Calculated properties

At the PBE0@PBE level, the sodium niobium oxide NaNbO3 (#160) shows a computed band gap of 4.94 eV. In the lab, NaNbO3 (orthorhombic perovskite, Pbcm) shows a band gap of 3.45 eV. At the DFT (LDA) level, a (110)-oriented surface of Ni2LaSiGe (#107) (slab thickness = 6.2 Å) shows a computed band gap of 0.00 eV. According to DFT-PBEsol, cubic AlAs has a computed band gap of 1.33 eV. In experiments on it, the band gap is 2.1 eV (zinc blende, photoresponse of surface barrier contact). According to MS2, the potassium lanthanum zirconium oxide KLaZr2O6 (#121) has a computed band gap of 4.01 eV.